DFT results

Sr16Mn8O29 (space group P1) was studied in r2SCAN+U, where its largest atom-resolved magnetic moment equals 3.19 μB, its spontaneous magnetization equals 0.00 T and its energy gain of the FM state over the most stable alternative spin configuration equals -27 meV per magnetic atom.
Ga₁₅CuY₁₆O₄₈ (space group P-1) was studied in r2SCANh (remark: the magnetic order is undecided), where its largest atom-resolved magnetic moment equals 1.08 μB and its spontaneous magnetization equals 0.03 T.
Hf₁₃Eu₄N₂₁ (space group P3) was studied in r2SCAN (remark: the magnetic order is undecided), where its largest atom-resolved magnetic moment equals 6.30 μB, its spontaneous magnetization equals 0.55 T, its abs((N_↑ − N_↓)/(N_↑ + N_↓)) at E_F equals 100 % and its energy gain of the FM state over the most stable alternative spin configuration equals 3 meV per magnetic atom.
TaScGe (space group Pnma) was studied in r2SCAN (remark: the magnetic order is undecided), where its largest atom-resolved magnetic moment equals 0.16 μB, its spontaneous magnetization equals 0.10 T, its abs((N_↑ − N_↓)/(N_↑ + N_↓)) at E_F equals 20 % and its energy gain of the FM state over the most stable alternative spin configuration equals 3 meV per magnetic atom.
Within r2SCAN, Ru₃ErSi₂ (space group Imma) (remark: 4f moments left out; the magnetic order is undecided) is found to have a largest atom-resolved magnetic moment of 0.40 μB, a spontaneous magnetization of 0.11 T, an abs((N_↑ − N_↓)/(N_↑ + N_↓)) at E_F of 24 % and an energy gain of the FM state over the most stable alternative spin configuration of 2 meV per magnetic atom.
NbAl₂N₄H₂ (space group P6₃/mmc) was studied in r2SCAN (remark: the magnetic order is undecided), where its largest atom-resolved magnetic moment equals 0.38 μB, its spontaneous magnetization equals 0.11 T, its abs((N_↑ − N_↓)/(N_↑ + N_↓)) at E_F equals 76 % and its energy gain of the FM state over the most stable alternative spin configuration equals -1 meV per magnetic atom.
Within r2SCAN, TiGdNaO₄ (space group P-42₁m) is found to have a largest atom-resolved magnetic moment of 6.83 μB, a spontaneous magnetization of 0.00 T and an energy gain of the FM state over the most stable alternative spin configuration of -2.4 meV per magnetic atom.
Mg4CoV3P16O48 (space group P1) was studied in r2SCAN+U (remark: the magnetic order is undecided), where its largest atom-resolved magnetic moment equals 2.63 μB, its spontaneous magnetization equals 0.08 T and its energy gain of the FM state over the most stable alternative spin configuration equals -2 meV per magnetic atom.
Within r2SCAN, Na8UO6 (space group R-3) (remark: the magnetic order is undecided) is found to have a largest atom-resolved magnetic moment of 1.69 μB, a spontaneous magnetization of 0.11 T and an energy gain of the FM state over the most stable alternative spin configuration of 0.0 meV per magnetic atom.
Within r2SCAN, GaCoMg (space group P4/nmm) is found to have a largest atom-resolved magnetic moment of 1.00 μB, a spontaneous magnetization of 0.00 T, an abs((N_↑ − N_↓)/(N_↑ + N_↓)) at E_F of 0.00 % and an energy gain of the FM state over the most stable alternative spin configuration of -14 meV per magnetic atom.
IrGd₂Te (space group Pnma) was studied in r2SCAN+rVV10, where its largest atom-resolved magnetic moment equals 7.09 μB, its spontaneous magnetization equals 0.00 T, its abs((N_↑ − N_↓)/(N_↑ + N_↓)) at E_F equals 0.00 % and its energy gain of the FM state over the most stable alternative spin configuration equals -5 meV per magnetic atom.
Ca8Cr7VO32 (space group I222) was studied in r2SCAN+U (remark: the magnetic order is undecided), where its largest atom-resolved magnetic moment equals 0.21 μB, its spontaneous magnetization equals 0.02 T and its energy gain of the FM state over the most stable alternative spin configuration equals 0.0 meV per magnetic atom.
NaCu3O4 (space group Pm-3n) was studied in r2SCAN+U+rVV10, where its largest atom-resolved magnetic moment equals 0.44 μB, its spontaneous magnetization equals 0.00 T, its abs((N_↑ − N_↓)/(N_↑ + N_↓)) at E_F equals 0.00 % and its energy gain of the FM state over the most stable alternative spin configuration equals -24.9 meV per magnetic atom.
Within r2SCAN, Fe5Pt4 (space group I4/mmm) is found to have a largest atom-resolved magnetic moment of 3.20 μB, a spontaneous magnetization of 1.59 T, an abs((N_↑ − N_↓)/(N_↑ + N_↓)) at E_F of 55 % and an energy gain of the FM state over the most stable alternative spin configuration of 96 meV per magnetic atom.
Within r2SCAN, Ag₇Se₄O₁₆ (space group C2) is found to have a largest atom-resolved magnetic moment of 0.17 μB, a spontaneous magnetization of 0.03 T, an abs((N_↑ − N_↓)/(N_↑ + N_↓)) at E_F of 90 % and an energy gain of the FM state over the most stable alternative spin configuration of 4 meV per magnetic atom.
Within r2SCAN, Ga₃Ni₂CoGe (space group R-3m) is found to have a largest atom-resolved magnetic moment of 1.17 μB, a spontaneous magnetization of 0.00 T, an abs((N_↑ − N_↓)/(N_↑ + N_↓)) at E_F of 0.00 % and an energy gain of the FM state over the most stable alternative spin configuration of -12.1 meV per magnetic atom.
Pu₆CuRb₅Cl₃₆ (space group P3) was studied in r2SCAN+U (remark: the magnetic order is undecided), where its largest atom-resolved magnetic moment equals 3.40 μB, its spontaneous magnetization equals 0.00 T and its energy gain of the FM state over the most stable alternative spin configuration equals 0.0 meV per magnetic atom.
Within r2SCAN, TiCeBaN₃ (space group P2₁/c) (remark: the magnetic order is undecided) is found to have a largest atom-resolved magnetic moment of 0.89 μB, a spontaneous magnetization of 0.11 T and an energy gain of the FM state over the most stable alternative spin configuration of 0.0 meV per magnetic atom.
Within r2SCAN, Bi₁₂NaO₂₀ (space group I23) (remark: the magnetic order is undecided) is found to have a largest atom-resolved magnetic moment of 0.17 μB, a spontaneous magnetization of 0.06 T, an abs((N_↑ − N_↓)/(N_↑ + N_↓)) at E_F of 66 % and an energy gain of the FM state over the most stable alternative spin configuration of 2 meV per magnetic atom.
FeBaSi₃O₉ (space group Ama2) was studied in r2SCAN+U, where its largest atom-resolved magnetic moment equals 3.46 μB, its spontaneous magnetization equals 0.00 T and its energy gain of the FM state over the most stable alternative spin configuration equals -9 meV per magnetic atom.
Ti₂YCeBa₂N₆ (space group Cc) was studied in r2SCAN (remark: the magnetic order is undecided), where its largest atom-resolved magnetic moment equals 0.91 μB, its spontaneous magnetization equals 0.06 T and its energy gain of the FM state over the most stable alternative spin configuration equals 0.0 meV per magnetic atom.
Ni₈Cu₂Te₉ (space group P4) was studied in r2SCAN, where its largest atom-resolved magnetic moment equals 0.49 μB, its spontaneous magnetization equals 0.00 T, its abs((N_↑ − N_↓)/(N_↑ + N_↓)) at E_F equals 0.00 % and its energy gain of the FM state over the most stable alternative spin configuration equals -6 meV per magnetic atom.
Al₃NiSi₂O₁₀ (space group Pnn2) was studied in r2SCAN, where its largest atom-resolved magnetic moment equals 0.89 μB, its spontaneous magnetization equals 0.07 T and its energy gain of the FM state over the most stable alternative spin configuration equals 4 meV per magnetic atom.
Within r2SCAN+U, FeOF (space group Pnma) is found to have a largest atom-resolved magnetic moment of 3.86 μB, a spontaneous magnetization of 0.00 T and an energy gain of the FM state over the most stable alternative spin configuration of -222 meV per magnetic atom. When FeOF (P42/mnm) is measured, the ordered moment is 4.8 μB (for Fe, 4.2 K).
CaMnSi (space group P4/nmm) was studied in r2SCAN, where its largest atom-resolved magnetic moment equals 3.75 μB, its spontaneous magnetization equals 0.00 T and its energy gain of the FM state over the most stable alternative spin configuration equals -297 meV per magnetic atom. As measured, it has an ordered moment of 3.27 μB (powder, for Mn, neutron diffraction).
Within r2SCAN, FeCaB₄ (space group Pbam) is found to have a largest atom-resolved magnetic moment of 1.29 μB, a spontaneous magnetization of 0.00 T, an abs((N_↑ − N_↓)/(N_↑ + N_↓)) at E_F of 0.00 % and an energy gain of the FM state over the most stable alternative spin configuration of -43 meV per magnetic atom.
La2CuAlO6 (space group R-3) was studied in r2SCAN, where its largest atom-resolved magnetic moment equals 1.03 μB, its spontaneous magnetization equals 0.00 T and its energy gain of the FM state over the most stable alternative spin configuration equals -18 meV per magnetic atom.
NaSn₆Ge₂₄WTe₃₂ (space group R3m) was studied in r2SCAN+rVV10 (remark: the magnetic order is undecided), where its largest atom-resolved magnetic moment equals 1.88 μB, its spontaneous magnetization equals 0.02 T and its energy gain of the FM state over the most stable alternative spin configuration equals 1 meV per magnetic atom.
Within r2SCAN, SrNb3O6 (space group P-6) (remark: the magnetic order is undecided) is found to have a largest atom-resolved magnetic moment of 0.09 μB, a spontaneous magnetization of 0.02 T and an abs((N_↑ − N_↓)/(N_↑ + N_↓)) at E_F of 23 %.
Within r2SCAN+rVV10, V₃InO₆ (space group C2/m) (remark: the magnetic order is undecided) is found to have a largest atom-resolved magnetic moment of 1.13 μB, a spontaneous magnetization of 0.33 T, an abs((N_↑ − N_↓)/(N_↑ + N_↓)) at E_F of 100 % and an energy gain of the FM state over the most stable alternative spin configuration of 2 meV per magnetic atom.
Mn₂CrB₃O₉ (space group C2/c) was studied in HSE06 (remark: the magnetic order is undecided), where its largest atom-resolved magnetic moment equals 3.31 μB and its spontaneous magnetization equals 0.00 T.
Within r2SCAN, 5H-BaIrO3 (space group C2/m) is found to have a largest atom-resolved magnetic moment of 0.62 μB, a spontaneous magnetization of 0.17 T, an abs((N_↑ − N_↓)/(N_↑ + N_↓)) at E_F of 81 % and an energy gain of the FM state over the most stable alternative spin configuration of 5 meV per magnetic atom. In experiments on BaIrO3 (9-layer polytype, C2/m), the saturation moment per atom is 0.006 μB (5 K, magnetisation).